Calculated properties

In experiments on GaAlO3 (alloy, R-3c), the band gap is 6.45 eV (film, XPS energy-loss onset). PBEsol+D3(BJ) predicts that GaAlO₃ (space group R32) has a calculated band gap of 3.69 eV.

HSE06@PBE predicts that B₂NP (space group R3m) (+1.5% biaxial strain in the (0001) plane) has a calculated band gap of 1.38 eV.

GLLB-SC gives Ti₂Si₃C₅ (space group P3m1) (at 8 GPa) a calculated band gap of 2.24 eV.

r2SCANh gives NaCuClI (space group R3m) (at 2 GPa) a calculated band gap of 2.90 eV.

r2SCAN+rVV10 gives a two-dimensional crystal of GeSe a calculated band gap of 1.04 eV.

LDA gives NbOS (space group Cmmm) (at 9 GPa) a calculated band gap of 0.00 eV.

AM05 predicts that Pt₂NiPdGe₂Si₂ (space group Pm) (+2.25% shear strain between [100] and [001]) has a calculated band gap of 0.00 eV.

Measurements on ZrO2 (phase not stated) find a band gap of 5.8 eV (gate oxide). HSE06@PBE predicts that rutile-type ZrO2 (space group P42/mnm) (-1.5% biaxial strain in the (001) plane) has a calculated band gap of 5.64 eV.

PW91 gives LuBiAl₂O₆ (space group R32) a calculated band gap of 2.62 eV.

HSE06 gives PbCdSe₂ (space group R3̄m) a calculated band gap of 0.86 eV.

PBE0@PBE predicts that PbSiO₄ (space group I4̄m2) has a calculated band gap of 2.23 eV.

PBE0 predicts that ScBiMn₂O₆ (space group R3) (+2.4% uniaxial strain along [0001]) has a calculated band gap of 1.42 eV.

LDA predicts that CrMnTe₂ (space group P3̄m1) has a calculated band gap of 0.00 eV.

When Ga2AlN3 (alloy, P63mc) is measured, the band gap is 4.09 eV (film, photoluminescence peak). PBEsol+D3(BJ) gives Ga2AlN3 (space group Imm2) a calculated band gap of 2.53 eV.

revPBE+D3(BJ) predicts that CdHgSeTe (space group Pmm2) (-3% biaxial strain in the (001) plane, other dimensions held) has a calculated band gap of 0.00 eV.

PBE+D3(BJ) predicts that ScNbPTe₂ (space group R3m) has a calculated band gap of 0.00 eV.